Ag6Cr2O8BrCl (P4mm)
functional: PET-MAD-S 1.6 (machine-learned potential)
volume: 16.2 A^3/atom

Al3GaAs4 (P-43m)
functional: DFT-r2SCAN
volume: 22.8 A^3/atom

Ca4In4Sb3As (R3m)
functional: DFT-PBEsol
volume: 29.6 A^3/atom

YBi2O4Br (P4/mmm, tetragonal)
functional: DFT-r2SCAN
volume: 17.4 A^3/atom
experiment: volume 17.10 Å³/atom (diffraction)